Simulation summary

According to mBJ, Mg2Zn2S3Se (R3m) has a strong-absorption onset (α = 10 μm⁻¹) of 4.934 eV, a R(589 nm) of 12.78 %, a refractive index n (λ = 589 nm) of 2.113, an optical constant k at λ = 589 nm of 0.000, a refractive index n (λ = 193 nm) of 3.033 and an optical constant k at λ = 193 nm of 1.122.
According to MACE-MPA-0 (machine-learned potential), Ni3Zn2Sn (P-3m1) (sheared by +2.4% between the [11-20] and [0001] axes) has a ΔE vs. the undeformed cell of 0.712 meV/atom and a shear component of the stress tensor of 0.716 GPa.
According to DFT-HSE06, CaAg2C2O6 (P-3) has a computed min. direct gap of 4.822 eV.
At the DFT-PBEsol level, SnSi4O9 (C2) (at 4.5 gigapascals) shows a volume per atom of 11 A^3/atom.
At the DFT-HSE06 level, LiSb3O4Br2 (Amm2) ((100) plane strained biaxially by -2%) shows a computed min. direct gap of 3.561 eV, a hole eff. mass (directional harmonic avg.) of 0.737 mₑ, a ΔE vs. the undeformed cell of 5.806 meV/atom and a direction-averaged in-plane stress σ_ip (positive for tension) of -2.805 GPa.
According to WC, Cs2LiNF6 (Fm-3m) has a m_e* of 1.81 mₑ.
According to DFT (LDA), MnNi6Zn (P4/mmm) has a volume per atom of 10 A^3/atom.
According to DFT-PBEsol, CsMg4SbP2 (P4/mmm) (remark: doubtful) has a mean high-frequency relative permittivity of 7.507 and a directionally averaged long-wavelength refractive index of 2.740.
At the DFT-PBEsol level, Mn3N2 (I4/mmm) ((001) plane strained biaxially by +2%, remaining dimensions unchanged) (remark: not the ground state; doubtful: a control may not isolate what it is meant to, or may not be quite as described) shows a density of states within about 0.2 eV of the Fermi energy of 0.834 states/eV per atom, a degree of spin polarisation around E_F of -19.41 %, a maximum local spin moment of 2.693 μB, a MCA energy (positive for easy-axis anisotropy) of -0.241 meV/atom, a K_u of -4.006 MJ/m³ and an orbital magnetic moment μ_L of the most magnetic species of -0.005 μB. Experiment gives unstrained Mn3N2 (I4/mmm) an ordered moment of 3.4 μB (for Mn, 11 K, neutron powder diffraction).
According to r2SCAN+D3(BJ), Nb2ReS6 (Cm) has a D_calc of 5.645 g/cm3, an average nearest-neighbor distance ⟨d_NN⟩ of 2.405 angstrom, a lattice constant a of 5.632 angstrom, a lattice parameter b of 9.754 angstrom, a lattice parameter c of 6.323 angstrom and a cell angle beta (conventional cell) of 107.1 deg.
According to DFT (LDA), CH4P2Te (P21212) (at 0.5 GPa) has a computed min. direct gap of 0.858 eV.
At the rev-vdW-DF2 level, Al3Se4 (R-3m) shows a volume per atom of 21 A^3/atom.
At the PET-OMat-S (machine-learned potential) level, Y4Au2ZnGa (R-3m) (remark: without LO-TO splitting) shows a maximum zone-center phonon frequency (no LO-TO splitting) of 152 1/cm.
At the LAK level, CsRb2MnO4 (I-42m) (at 1 gigapascals) shows a magnetic moment of 0.2 μ_B/atom.
At the DFT-PBEsol level, MnCo2Ga3 (P4/mmm) shows a ΔE_f of -0.3 eV/atom.
According to r2SCAN-L, CsRbSn2O3 (R-3m) (+2.4% shear strain between [1-100] and [0001]) has a computed min. direct gap of 1.297 eV.
At the DFT-PBEsol level, Nb2VPt (P42/mmc) (spins alternating (001) planes) shows a magnetic moment of 0.0 μ_B/atom.
According to WC, Cs2PdH6 (Fm-3m) (at the lattice parameters of Rb2PdH6) has a bulk modulus K of 24 GPa.
According to DFT-PBEsol, Ca2MgGeN (P4/mmm) has an elastic modulus C44 of 60.04 GPa, a Poisson's ratio (Voigt–Reuss–Hill average) of 0.209, a longitudinal acoustic velocity (polycrystalline average) of 6.267 km/s, a shear sound speed (polycrystalline) of 3.801 km/s and a Debye temperature derived from elastic moduli of 465.8 K.
At the DFT-r2SCAN level, Y2ScInP4 (I-4m2) shows a ΔE_f of -1.3 eV/atom.
At the DFT-r2SCAN level, Ta3NbO5 (Cm) shows a volume per atom of 12 A^3/atom.
At the DFT (LDA) level, MgCd2ZnSe4 (P-42m) shows a volume per atom of 25 A^3/atom.
According to WC, Ba3ScO (Pm-3m) has a Poisson's ratio (Voigt–Reuss–Hill average) of 0.321, a longitudinal acoustic velocity (polycrystalline average) of 3.324 km/s, a shear sound speed (polycrystalline) of 1.707 km/s and a Debye temperature derived from elastic moduli of 179.1 K.
At the DFT-PBEsol level, Cd3Hg2Se2Te3 (Cm) ((001) plane strained biaxially by -0.8%) (remark: doubtful: it relaxed to a cell whose proportions differ from the given one's by over 8%) shows a ΔE vs. the undeformed cell of 1.092 meV/atom and a direction-averaged in-plane stress σ_ip (positive for tension) of -0.619 GPa.